Calculated properties

Formula, Symmetry, Case, Theory, Remark, Result, measured
TaMoS4, -, "sheet, +0.5% uniaxial strain in its plane, at right angles to a shortest lattice vector", GGA-PBEsol, -, density of electronic states g(E) within roughly 0.2 eV on either side of the Fermi level 0.444 states/eV per atom; energy difference ΔE with respect to the unstrained lattice 0.197 meV/atom; 2D uniaxial stress σ (positive in tension) 0.572 N/m, -
B2 HfCo, "Pm-3m, cubic", fixed HfRu cell, SCAN, -, density of electronic states g(E) within roughly 0.2 eV on either side of the Fermi level 0.373 states/eV per atom; mean carrier speed at the Fermi energy 5.848 10⁵ m/s; spin polarisation in the vicinity of the Fermi level 46.60 %; maximum site-projected spin moment 1.456 μB, -
MoFe2B4, "Immm, orthorhombic", -0.5% axial strain in the [010] direction, r2SCAN meta-GGA, -, density of electronic states g(E) within roughly 0.2 eV on either side of the Fermi level 0.401 states/eV per atom; spin polarisation in the vicinity of the Fermi level -44.33 %; maximum site-projected spin moment 1.188 μB, -
VO2(R), -, -, DFT-LDA, -, density of electronic states g(E) within roughly 0.2 eV on either side of the Fermi level 0.618 states/eV per atom; spin polarisation in the vicinity of the Fermi level 64.61 %; maximum site-projected spin moment 0.759 μB, -
AlSb2AsTe5, P3m1, -, r²SCAN+rVV10, doubtful, density of electronic states g(E) within roughly 0.2 eV on either side of the Fermi level 0.179 states/eV per atom, -
Li2MnCoP2, "P-4m2, tetragonal", (001) in-plane biaxial strain of -1%, r²SCAN+rVV10, -, density of electronic states g(E) within roughly 0.2 eV on either side of the Fermi level 0.499 states/eV per atom; energy difference ΔE with respect to the unstrained lattice 1.774 meV/atom; avg. in-plane stress (+ = tension) -2.199 GPa, -
Fe2Co2Pd, "I4mm, tetragonal", -, DFT-LDA, -, density of electronic states g(E) within roughly 0.2 eV on either side of the Fermi level 0.811 states/eV per atom; spin polarisation in the vicinity of the Fermi level -32.79 %; maximum site-projected spin moment 2.647 μB, -
RbHgCl3, "Pm-3m, cubic", fixed KHgCl3 cell, r2SCAN meta-GGA, -, density of electronic states g(E) within roughly 0.2 eV on either side of the Fermi level 0.036 states/eV per atom, -
Co8SiN, "P-42m, tetragonal", -, PBE+D2, -, density of electronic states g(E) within roughly 0.2 eV on either side of the Fermi level 0.991 states/eV per atom; spin polarisation in the vicinity of the Fermi level -26.82 %; maximum site-projected spin moment 1.257 μB, -
P3Sb, "Pm, monoclinic", -, GGA-PBEsol, -, density of electronic states g(E) within roughly 0.2 eV on either side of the Fermi level 0.210 states/eV per atom, -
Fe3Co4, "R-3m, rhombohedral", "+2.4% uniaxial deformation along [11-20], cell otherwise fixed", optB88-vdW, -, density of electronic states g(E) within roughly 0.2 eV on either side of the Fermi level 1.627 states/eV per atom, -
SnTe, "R-3m, rhombohedral", fixed GeTe cell, DFT-LDA, doubtful, density of electronic states g(E) within roughly 0.2 eV on either side of the Fermi level 0.131 states/eV per atom, -
LaYCuS4, "I4mm, tetragonal", pressurized to 10 GPa, GGA-PBEsol, -, density of electronic states g(E) within roughly 0.2 eV on either side of the Fermi level 0.163 states/eV per atom, -
Mn2ZnS3, "Immm, orthorhombic", +4.5% axial strain in the [001] direction, GGA-PBEsol, not the ground state, density of electronic states g(E) within roughly 0.2 eV on either side of the Fermi level 0.534 states/eV per atom; spin polarisation in the vicinity of the Fermi level -15.97 %; maximum site-projected spin moment 3.834 μB; energy difference ΔE with respect to the unstrained lattice 9.845 meV/atom; uniaxial stress (tension positive) 4.506 GPa, -
ordered Hf0.4Zr0.6C, "R-3m, rhombohedral", -, GGA-PBEsol, -, density of electronic states g(E) within roughly 0.2 eV on either side of the Fermi level 0.149 states/eV per atom, -
rock salt SiC, -, (001) in-plane biaxial strain of +3%, GGA-PBEsol, -, density of electronic states g(E) within roughly 0.2 eV on either side of the Fermi level 0.152 states/eV per atom; mean carrier speed at the Fermi energy 5.364 10⁵ m/s; energy difference ΔE with respect to the unstrained lattice 18.70 meV/atom; avg. in-plane stress (+ = tension) 11.08 GPa, -
TaReSe3Te, "P3m1, trigonal", pressurized to 3 GPa, SCAN, -, density of electronic states g(E) within roughly 0.2 eV on either side of the Fermi level 0.568 states/eV per atom, -
TaVN2, P-6m2, "+2% biaxial strain in the (0001) plane, other dimensions held", r²SCAN+SOC, -, density of electronic states g(E) within roughly 0.2 eV on either side of the Fermi level 0.068 states/eV per atom, -
Pr2CuO4, "I4/mmm, tetragonal", -, GGA-PBE, -, density of electronic states g(E) within roughly 0.2 eV on either side of the Fermi level 2.762 states/eV per atom; spin polarisation in the vicinity of the Fermi level 97.50 %; maximum site-projected spin moment 1.738 μB, "ordered moment = 0.45 μB (single crystal, for Cu, 20 K, single-crystal neutron diffraction)"
BP, P-6m2, -, DFT-LDA, -, density of electronic states g(E) within roughly 0.2 eV on either side of the Fermi level 0.300 states/eV per atom; mean carrier speed at the Fermi energy 15.04 10⁵ m/s, -
MoReS4, "R3m, rhombohedral", -, r²SCAN+rVV10, "doubtful: the average over energy may be far from the value at the Fermi level itself, and can even change the other way", density of electronic states g(E) within roughly 0.2 eV on either side of the Fermi level 0.653 states/eV per atom, -
hcp Cd, P63/mmc, -, DFT-LDA, -, density of electronic states g(E) within roughly 0.2 eV on either side of the Fermi level 0.227 states/eV per atom; Drude plasma energy ħω_p averaged over directions 8.012 eV; unscreened plasma energy in the basal plane 7.194 eV; Drude plasma frequency for light polarized along c 9.436 eV; orientation-averaged ρλ product 11.77 10⁻¹⁶ Ω m²; basal-plane ρλ 13.65 10⁻¹⁶ Ω m², -
Ba2FeVO6, "P4/mmm, tetragonal", -, GGA-PBE, -, density of electronic states g(E) within roughly 0.2 eV on either side of the Fermi level 0.251 states/eV per atom; spin polarisation in the vicinity of the Fermi level -40.43 %; maximum site-projected spin moment 3.266 μB, -
PbSi3, "R3m, rhombohedral", -, WC, -, density of electronic states g(E) within roughly 0.2 eV on either side of the Fermi level 0.121 states/eV per atom, -